Co₄SrO₈ in C2/m, no. 12 by spin-polarised G0W0 from HSE06 => energy of the lowest unoccupied d state relative to the CBM (G0W0 on HSE06) 0.00 eV
Ba6N3H2Br in P-3m1 by DFT-r2SCAN => ρ 5.09 g/cm³, formation energy ΔE_cp relative to the most competing phases 11 meV/atom, E_coh 3.64 eV per atom
layered perovskite Nb₂Ca₂O₇ in P2₁, no. 4 by DFT-HSE06 => computed minimum direct energy gap 4.60 eV
ZnBa₂O₃ in C2/c, no. 15 by the RPA on the volume (on r2SCAN's orbitals) => equilibrium volume V_0 within the random phase approximation (RPA) 17.39 Å³ per atom; vs experimental value: volume 17.36 Å³/atom (diffraction)
A15 IrNb₃ by DFT-r2SCAN => heat of formation -0.49 eV per atom
Cs2Li3GaO4 in Ibam by DFT-r2SCAN => bulk elastic modulus 52 GPa
R-phase FeBiO₃ by r2SCAN+U => bulk elastic modulus 112 GPa; vs experimental value: bulk modulus 100 GPa (powder, synchrotron XRD in a diamond anvil cell at room temperature)
fluorite-type NiSi₂ by DFT-r2SCAN => relative energy of the rutile phase 397 meV/atom
TiNb5C4 in C2/m by DFT-r2SCAN => magnetic moment per atom 0.00 μ_B/atom
V₂CuO₆ in P1̄, no. 2, (011̄) surface plane by DFT-r2SCAN => surface energy γ 0.52 J/m2
Rh₈V in I4/mmm, no. 139 by DFT-r2SCAN => heat of formation -0.19 eV per atom
kagome Fe3Sn2 in R-3m, (01-12) surface by r2SCAN+rVV10 (remark: perhaps lowered by a distortion) => surface energy γ 1.38 J/m2